DFT results

antifluorite Li2Se (Fm-3m) (+1% biaxial strain in the (001) plane) was studied in PBE+SOC, where its calculated minimum direct band gap equals 3.394 eV.

aluminum hydride (AlH3) (R-3c, #167) ((0001) biaxial strain, ε = +1.5%) was studied in PET-OMat-S (machine-learned potential), where its volume per atom equals 9.0 Å3/atom. Experiment gives unstrained AlH3 (Pnnm) a volume of 9.52 Å³/atom (293 K, diffraction).

Within GGA-PBE, defect chalcopyrite zinc gallium telluride is found to have a volume per atom of 31.6 Å3/atom.

Within GGA-PBEsol, LaPd2 (P6/mmm, #191) is found to have a density of states within about 0.2 eV of the Fermi energy of 0.612 states/eV per atom, a mean Fermi velocity ⟨v_F⟩ of 4.149 10⁵ m/s, a polarization-averaged intraband plasma energy of 3.993 eV, a Drude ħω_p (ab-plane component) of 4.214 eV, a Drude ħω_p (c-axis component) of 3.510 eV and a bulk resistivity × MFP, directional mean of 15.44 10⁻¹⁶ Ω m².

Within PBE+D3(BJ), 2H-aluminum nitride is found to have a hole effective mass (harmonic mean over directions) of 0.665 m0.

Within DFT-LDA, Si3W2 (I4/mmm, #139) (cell parameters taken from W2Al3) is found to have a calculated band gap of 0.00 eV.

Within WC, purple plague (AuAl2) ((110) biaxial strain, ε = -0.8%) is found to have a density of states within about 0.2 eV of the Fermi energy of 0.301 states/eV per atom and a mean Fermi velocity ⟨v_F⟩ of 10.78 10⁵ m/s.

Within PET-OMAD-S (machine-learned potential), Pt2Si3 (P-3m1, #164) (remark: without LO-TO splitting) is found to have an ω_max(Γ) of 332 1/cm.

cubic barium fluoride (Fm-3m, #225) ((111) biaxial strain, ε = -1%) was studied in GGA-PBEsol, where its volume per atom equals 19.3 Å3/atom. In experiments on unstrained BaF2 (Fm-3m), the volume is 19.86 Å³/atom (diffraction).

perovskite potassium zinc fluoride (Pm-3m, #221) was studied in GW (G₀W₀@PBEsol), where its calculated minimum direct band gap equals 9.165 eV.

Within PBE+D3, berndtite (tin disulfide) (P-3m1, #164) ((0001) biaxial strain, ε = -3%) is found to have an electron band mass of 0.37 m0.

breithauptite (nickel antimonide) (P6_3/mmc, #194) (under 20 GPa pressure) was studied in WC, where its volume per atom equals 15.1 Å3/atom. As measured, NiSb (P63/mmc) at ambient pressure has a volume of 17.28 Å³/atom (diffraction).

BCLiNi (P4/nmm, #129) was studied in GGA-PBEsol, where its volume per atom equals 10.7 Å3/atom.

Pt2In3 (P-3m1) was studied in r²SCAN, where its density of states within about 0.2 eV of the Fermi energy equals 0.206 states/eV per atom, its polarization-averaged intraband plasma energy equals 5.375 eV, its Drude ħω_p (ab-plane component) equals 5.879 eV, its Drude ħω_p (c-axis component) equals 4.189 eV, its bulk resistivity × MFP, directional mean equals 18.63 10⁻¹⁶ Ω m² and its ρλ figure of merit for basal-plane transport equals 15.82 10⁻¹⁶ Ω m².

cristobalite-like germanium diselenide (I-42d, #122) was studied in HSE06@PBE, where its calculated band gap equals 2.21 eV. Experiment gives GeSe2 (amorphous) an optical gap of 2.2 eV (optical absorption).

BePd (Pm-3m, #221) (cell parameters taken from PdCu) was studied in PET-OMAD-S (machine-learned potential), where its bulk modulus B equals 83 GPa.

beryllium tungstate (BeWO4) (F-43m, #216) was studied in SevenNet-0 (machine-learned potential) (remark: without LO-TO splitting), where its ω_max(Γ) equals 1034 1/cm.

Within HSE06@PBE, rock-salt SrS (Fm-3m) is found to have a calculated band gap of 3.48 eV. In the lab, it shows a band gap of 4.32 eV (an indirect gap, at an unstated temperature).

AlCTi2 MAX phase (P6_3/mmc, #194) ((0001) biaxial strain, ε = +1.5%) was studied in GGA-PBEsol, where its cell length a equals 3.083 Å, its c equals 13.55 Å, its ρ_calc equals 4.011 g/cm³, its ⟨d_NN⟩ equals 2.299 Å, its distance from aluminum to the closest atom in its first coordination shell equals 2.880 Å and its largest Al–ligand distance in the first coordination shell equals 3.083 Å. Experimentally, unstrained AlCTi2 (211 MAX phase, P63/mmc) has a density of 4.1 g/cm³. Experimentally, unstrained AlCTi2 (P63/mmc) has a = 3.056, c = 13.623 Å.

Within BLYP, SbTi3 (P6_3/mmc, #194) (remark: doubtful: it includes the strain energy of another functional's geometry) is found to have a formation enthalpy of -0.18 eV per atom.

Within HSE06@PBE, ZnAl2O4 spinel (Fd-3m) (at 12 GPa) is found to have a calculated band gap of 6.42 eV.

cubic cesium potassium antimonide (under 1.5 GPa pressure) was studied in GLLB-SC, where its calculated minimum direct band gap equals 3.411 eV. As measured, CsK2Sb (cubic, Fm-3m) has a band gap of 1.0 eV (p-type photocathode).

Within r²SCAN+D3(BJ), w-boron nitride (P6_3mc, #186) is found to have a volume per atom of 5.9 Å3/atom. In the lab, BN (F-43m) shows a volume of 5.91 Å³/atom (diffraction).

HfIr3 (Pm-3m, #221) ((001) biaxial strain, ε = +1.2%) was studied in PET-OMAD-S (machine-learned potential), where its volume per atom equals 15.3 Å3/atom. Experiment gives unstrained HfIr3 (Pm-3m) a volume of 15.23 Å³/atom (diffraction).